Computed values

crystal  space group  case  functional  remark  result  measured
Ag2InCl3  Immm  -  HSE06+BSE  -  refractive index at 589 nm with excitons 2.317  -
LiRuCl6  P-1  -  optPBE-vdW  -  theoretical band gap 0.24 eV  -
chalcopyrite CuTlTe2  -  (001) plane strained biaxially by -1.5%  PBEsol  -  density of states within about 0.2 eV of the Fermi level 0.117 states/eV per atom; energy relative to the unstrained cell 2.210 meV/atom; mean in-plane stress, positive in tension -0.795 GPa  -
Ag4SnSb  P4/mmm  -  PBEsol+SOC  doubtful  density of states within about 0.2 eV of the Fermi level 0.329 states/eV per atom  -
SnSi2  I4_1/amd  -  GFN1-xTB (tight binding)  -  volume 25.0 Å³/atom  -
SiC  Pnnm  under 6 GPa pressure  PBEsol  doubtful: the gap is so narrow that the bands may be crossed or inverted  theoretical smallest direct gap 1.686 eV  SiC (cubic, F-43m) at ambient pressure: smallest direct gap = 6.0 eV (300 K)
Rb2Au6SiGe  R3m  -  r2SCAN  -  volume 24.0 Å³/atom  -
rock-salt InSe  Fm-3m  +2.25% biaxial strain in the (001) plane, other dimensions held  PBEsol  without LO-TO splitting  top optical phonon 104 cm-1  unstrained InSe (γ (3R), R3m): highest zone-centre phonon = 225 cm⁻¹ (single crystal, A1 nonpolar mode, Raman scattering)
TiRu2Ge  P4/mmm  -  PBEsol  -  elastic constant C44 116.7 GPa; Poisson's ratio (Hill average) 0.297; longitudinal speed of sound in a polycrystal 6.393 km/s; transverse speed of sound in a polycrystal 3.435 km/s; elastic Debye temperature 478.1 K  TiRu2Ge (Fm-3m): Debye temperature = 487 K (polycrystal, calorimetric, low-temperature heat capacity)
Rb2AuBi  Cmcm  -  HSE06  -  lowest optical phonon at the zone centre (negative if imaginary) 26.66 cm⁻¹  -
BiSb5As3Se3  Cm  -  PBEsol  -  energy of mixing from Bi2AsSe and Sb2AsSe in the R-3m structure 2.737 meV/atom  -
ScPd2Ga  P6_3/mmc  -  MACE-MPA-0 (machine-learned potential)  -  lowest optical phonon at the zone centre (negative if imaginary) 50.45 cm⁻¹  -